Calculated properties

cementite-type Pd3P
functional: r2SCAN
bulk modulus: 161 GPa

Ti8O13 [R-3]
functional: r2SCAN+U
largest atomic moment: 0.63 μB
magnetisation: 0.00 T
lead of parallel spins over the best other order: -7 meV per magnetic atom

orthorhombic CuErBaS3 [Cmcm]
functional: r2SCAN
remark: 4f moments left out
magnetic moment: 0.0 μB/atom

rhombohedral Hf2CN [R-3m]
functional: PBEsol
volume: 12 Å³/atom

monoclinic Zn2TeO5 [C2/c]
functional: HSE06
calculated band gap: 3.1 eV

orthorhombic Cu2MgBa2 [Immm]
functional: r2SCAN
formation energy: 0.0 eV/atom

trigonal Ti2BiO6 [P-31m]
functional: r2SCAN
shear modulus: 84 GPa
Young's modulus: 217 GPa

monoclinic Ga2Li2TeSe3 [C2]
functional: r2SCAN
bulk modulus: 37 GPa

Li2RhIn [F-43m]
functional: r2SCAN
density: 6.26 g/cm³
energy above competing phases: -28 meV/atom
cohesive energy: 3.15 eV/atom
states at Fermi level: 0.33 per eV per atom

Ir2Ge3 [R-3c]
functional: RPBE
remark: −0.09 eV on another face
adsorption energy of H less that of OH by RPBE: 0.14 eV

tetragonal Zr8PbGe7O32 [I-4], spin polarisation off
functional: HSE06
calculated band gap: 4.6 eV

orthorhombic Pt2Ti [Immm], (110) surface
functional: the study of adsorption in BEEF-vdW (on RPBE's structures)
spread of the adsorption energy of CO over BEEF-vdW's ensemble: 0.13 eV

Mg2CdSeS2 [Cmc21], interstitial H
functional: the study of a defect (r2SCAN+rVV10, against HSE06's band edges)
defect's formation energy in mid-gap, under the growth that favours it: 1.69 eV

rhombohedral Y2SiTe [R-3m]
functional: HSE06+D3
volume: 26 Å³/atom

Al5La3O12 garnet
functional: derived from HSE06+D3, and from the study of self-trapping (r2SCAN, with the carrier's self-interaction removed), with any spin-orbit correction
calculated band gap, with any spin-orbit shift, less the depth of the self-trapped hole's level: 3.38 eV

cubic RuSeS [P213]
functional: HSE06+D3
calculated least direct gap: 1.96 eV
calculated band gap with spin-orbit coupling: 1.54 eV
density: 7.59 g/cm³
energy above competing phases: 19 meV/atom

rhombohedral Rh7Ca3B2 [R-3m]
functional: r2SCAN
shear modulus: 57 GPa
Young's modulus: 150 GPa

rhombohedral InSbSi2Te6 [R3]
functional: r2SCAN+rVV10
formation energy: -0.2 eV/atom

rhombohedral Zn16AuHo2 [R3m], (0001) surface
functional: r2SCAN
remark: on the HoZn3 side of (0001), C next to Ho, H to Ho and Zn
barrier to splitting adsorbed CH4 in r2SCAN: 1.32 eV
barrier to splitting gaseous CH4 in r2SCAN: 1.115 eV
transition-state energy for splitting CH4 in r2SCAN: 1.12 eV

tetragonal CdHg2MgTe4 [I-42m]
functional: HSE06+D3
formation energy: -0.4 eV/atom

rhombohedral Al3Fe8 [R-3m]
functional: r2SCAN+rVV10
density: 6.61 g/cm³
energy above competing phases: 59 meV/atom
cohesive energy: 4.74 eV/atom
states at Fermi level: 1.04 per eV per atom

rhombohedral As3Te4 [R-3m], (0001) surface
functional: r2SCAN+D4
work function: 4.3 eV

Hf3Si2 [P4/mbm], (211) surface
functional: the study of a molecule's splitting in DFT (r2SCAN, on a path from the gas that only a learned potential relaxed)
remark: on (211)
barrier to splitting gaseous H2 in r2SCAN: 0 eV

Li2W2O7 [P-1]
functional: HSE06
calculated least direct gap: 5.17 eV
calculated band gap with spin-orbit coupling: 5.08 eV
measured: band gap 4.03 eV (powder, UV-Vis diffuse reflectance), optical gap 4.03 eV (powder, absorption onset in UV-Vis diffuse reflectance)

orthorhombic Al24InSc7N32 [Cmm2]
functional: r2SCANh
calculated band gap with spin-orbit coupling: 4.13 eV
density: 3.48 g/cm³
energy above competing phases: 194 meV/atom

rhombohedral Zr2C [R-3m]
functional: r2SCAN
bulk modulus: 122 GPa

monoclinic MgCuNaTe2 [P2/m]
functional: r2SCAN+rVV10
magnetic moment: 0.0 μB/atom

KPt6TlB2 [P6/mmm]
functional: r2SCAN+rVV10
shear modulus: 42 GPa
Young's modulus: 117 GPa

trigonal Al2S3 [P-3m1], (0001) surface
functional: r2SCAN+rVV10
surface energy: 0.1 J/m2

cubic ZrCs2Cl6 [Fm-3m], (111) surface
functional: the study of adsorption in HSE06 (starting from r2SCAN+rVV10's structures)
adsorption energy of CO by HSE06: -0.07 eV

cubic BiNb3 [Pm-3n]
functional: r2SCAN
energy of the cheapest swap of two unlike atoms: 2.32 eV

hexagonal MoTi4Ge3 [P6322]
functional: r2SCAN
shear modulus: 74 GPa
Young's modulus: 191 GPa